Simulation summary

At the GFN1-xTB (tight binding) level, InGa4As5 (space group No. 160) shows an elastic constant C44 of 22.09 GPa. According to DFT-HSE06, Y2AlGaN4 (space group No. 160) (in the unit cell of Y2ScGaN4) has a calculated smallest direct gap of 2.288 eV. At the DFT-PBE level, NaAu2 (space group Fd-3m) (-1.5% biaxial strain in the (001) plane, other dimensions held) shows a density of states at the Fermi level of 0.232 states/eV per atom, an energy relative to the unstrained cell of 4.882 meV/atom and a mean in-plane stress, positive in tension of -2.625 GPa. Measurements on MgSiO3 (enstatite, Pbca) find a band gap of 8.8 eV (300 K, normal-incidence specular reflectance). According to DFT (LDA), HT-clinoenstatite magnesium metasilicate has a calculated smallest direct gap of 4.734 eV. At the GW (G0W0@PBE) level, cubic potassium hexachlorotellurate (space group No. 225) shows a calculated band gap of 4.03 eV. According to DFT (LDA), Al4C2Ge (space group R3m) has an energy of formation of 0.13 eV per atom. Experiment gives InN (P63mc) a volume of 15.39 Å³/atom (diffraction). At the DFT (LDA) level, wurtzite InN (space group P63mc) shows a volume of 15.0 Å³ per atom. According to DFT (LDA), BAlSbAs (space group No. 26) (Pm ordering, 67% unlike pairs) has a density of states within about 0.4 eV of the Fermi level of 0.106 states/eV per atom.